formula & symmetry & system & functional & remark & result & measured \\
\hline
ordered Sb0.5P1.5Al & P3m1, #156 & - & PBE+D3(BJ) & - & electronic density of states near the Fermi level (within about 0.2 eV) 0.271 states/eV per atom & - \\
GaAl2As2Bi & P3m1, #156 & - & r2SCAN & - & bulk elastic modulus 60 GPa & - \\
GaAl2As3 & Imm2 & at 6 GPa & PBEsol & without LO-TO splitting & maximum zone-center phonon frequency (no LO-TO splitting) 389 1/cm & - \\
pyrite-type NiS2 & Pa-3 & - & PBEsol & - & electronic density of states near the Fermi level (within about 0.4 eV) 0.722 states/eV per atom & - \\
Na3YF6 & Fm-3m & - & r2SCAN & - & E_f -3.39 eV per atom & - \\
marcasite-type RuSb2 & Pnnm & - & vdW-DF-C09 & - & average volume per atom 21.6 Å³ per atom & volume 21.05 Å³/atom (diffraction) \\
ScNbC2 & R-3m, #166 & biaxial ε∥ = +1%, (0001) plane & AM05 & doubtful: it includes the strain energy of another functional's geometry & elastic strain energy 8.480 meV per atom & - \\
gallium(II) selenide (GaSe) & - & free-standing 2D crystal & PBEsol & - & theoretical smallest valence-to-conduction band gap at the same k-point 2.197 eV & - \\
La2AlInGeSi & Imm2 & +1.5% uniaxial strain along [100] & PBEsol & - & longest center-to-vertex distance in the Al coordination polyhedron 2.448 Å; average lateral strain -0.447 % & - \\
ordered GeS0.25Se0.25Te0.5 & C2/m, #12 & - & PBE & - & theoretical smallest valence-to-conduction band gap at the same k-point 0.291 eV & - \\
Cs4RhCuC4 & P-3m1, #164 & biaxial ε∥ = +1.5%, (11-20) plane & PET-OMat-S (machine-learned potential) & - & average volume per atom 29.8 Å³ per atom & - \\
ordered AlTe0.5Se0.5 & R3m, #160 & - & PBE+D3(BJ) & - & average volume per atom 27.4 Å³ per atom & - \\